First-principles data

Crystal, Space group, System, Method, Remark, Result, experiment
Nb3Au2, I4/mmm, -, optB88-vdW, -, formation enthalpy -0.2 eV/atom, -
tetragonal PdSi, No. 129, -, DFT-r2SCAN, without LO-TO splitting, highest-frequency Γ mode without LO–TO splitting 354 1/cm, -
trigonal B3PAsSb, No. 156, -, DFT-HSE06, -, calculated bandgap 1.1 eV, -
NiPd5Ag2, P2/m, on the lattice of Pd5PtAg2, DFT-r2SCAN, -, frequency of the lowest Γ-point optical mode (negative values denote imaginary frequencies) 53.88 1/cm, -
trigonal Pb2NiF6, No. 147, -, DFT (LDA), doubtful: it includes the strain energy of another functional's geometry, formation enthalpy -2.2 eV/atom, -
MgSc2GeO6, P-3m1, "+1.6% biaxial strain in the (0001) plane, other dimensions held", M05-2X, -, calculated bandgap 3.2 eV, -
rhombohedral InAlS3, No. 160, -, rev-vdW-DF2, -, formation enthalpy -0.9 eV/atom, -
orthorhombic Nb4Au, No. 69, -, DFT-PBEsol, -, density of electronic states g(E) within roughly 0.2 eV on either side of the Fermi level 0.873 states/eV per atom; G_VRH 48.42 GPa; Young's modulus E in the Hill approximation 133.8 GPa; ν (Hill average) 0.382; v_L (polycrystal) 4.813 km s⁻¹; polycrystalline shear wave velocity 2.107 km s⁻¹, -
cubic MgRh2Si, No. 225, -, HSEsol, -, atomic volume 13 A^3/atom, -
trigonal Gd3As2Bi, No. 164, -, LDA+U, -, magnetic moment per atom 3.5 μB per atom, -
EuGe2-type BaSi2, -, -1.2% uniaxial deformation along [0001], DFT-PBEsol, without LO-TO splitting, highest-frequency Γ mode without LO–TO splitting 414 1/cm, "BaSi2 (orthorhombic, Pnma): highest zone-centre phonon = 486 cm⁻¹ (film, Raman microscopy)"
Ba2AlBiO6, Fm-3m, -, SevenNet-0 (machine-learned potential), without LO-TO splitting, highest-frequency Γ mode without LO–TO splitting 565 1/cm, -
Hf2Te, I4/mmm, -, TM, -, density of electronic states g(E) within roughly 0.2 eV on either side of the Fermi level 0.694 states/eV per atom; Fermi velocity averaged over the Fermi surface 4.919 10⁵ m/s, -
trigonal RbSnInBr6, No. 149, -, WC, -, formation enthalpy -1.1 eV/atom, -
Nb2Fe, I4/mcm, -, HISS, without LO-TO splitting, highest-frequency Γ mode without LO–TO splitting 337 1/cm, -
ZnHg2SSe2, Cmc21, on the lattice of CdHg2SSe2, r2SCANh, -, "calculated direct gap E_g,dir 0.577 eV", -
rhombohedral NbMo3S8, No. 160, -, DFT-r2SCAN, doubtful: it includes the strain energy of another functional's geometry, formation enthalpy -1.0 eV/atom, -
tetragonal MnPb2, No. 140, +1.5% [110]/[001] shear strain, PBEsol+DMFT, -, largest persistent d-electron local moment in the paramagnet 3.616 μB; largest instantaneous d-shell magnetic moment 3.735 μB, -
triclinic KGaSiSeS3, No. 1, -, mBJ, -, m_e* 1.29 m_0, -
monoclinic Ta2VCrCo2, No. 12, -, DFT-HSE06, -, elastic Debye temperature θ_D 420.3 K, -
rhombohedral LaInTe2, No. 160, +1% uniaxial deformation along [11-20], vdW-DF, -, atomic volume 42 A^3/atom, -
LiHfPtTl, F-43m, -, DFT (LDA), -, calculated bandgap 1.0 eV, -
tetragonal CoAl4, No. 139, -, MS1, -, atomic volume 14 A^3/atom, -
tetragonal SrCo2As2, No. 139, -, PET-OMat-S (machine-learned potential), -, frequency of the lowest Γ-point optical mode (negative values denote imaginary frequencies) 108.5 1/cm, -
Zr4TeS3, Pmm2, -, DFT-PBEsol, -, polycrystalline shear wave velocity 3.465 km s⁻¹; elastic Debye temperature θ_D 431.9 K, -
orthorhombic AuBiOS, No. 67, -, OFR2, -, density of electronic states g(E) within roughly 0.2 eV on either side of the Fermi level 0.039 states/eV per atom, -
InGa2P2As, Imm2, -, DFT-r2SCAN, -, "calculated direct gap E_g,dir 1.165 eV", -
CuIr3, Cmmm, -1.2% uniaxial strain along [100], DFT-HSE06, -, frequency of the lowest Γ-point optical mode (negative values denote imaginary frequencies) 50.48 1/cm, -
triclinic Cs3RbPd2Te2Se2, No. 1, -, DFT-r2SCAN, -, long-wavelength index of refraction (isotropic average) 2.500, -
tetragonal Pt6SiGe, No. 121, -, DFT-HSE06, -, calculated bandgap 0.0 eV, -
In3GaAl3P7, R3m, -, DFT (LDA), doubtful: it includes the strain energy of another functional's geometry, formation enthalpy -0.4 eV/atom, -
tetragonal BaZrCo2, No. 123, -, PBEsol+SOC, -, density of electronic states g(E) within roughly 0.2 eV on either side of the Fermi level 1.304 states/eV per atom; largest atomic spin magnetic moment 0.752 μB; maximum on-site orbital magnetic moment (absolute value) 0.066 μB, -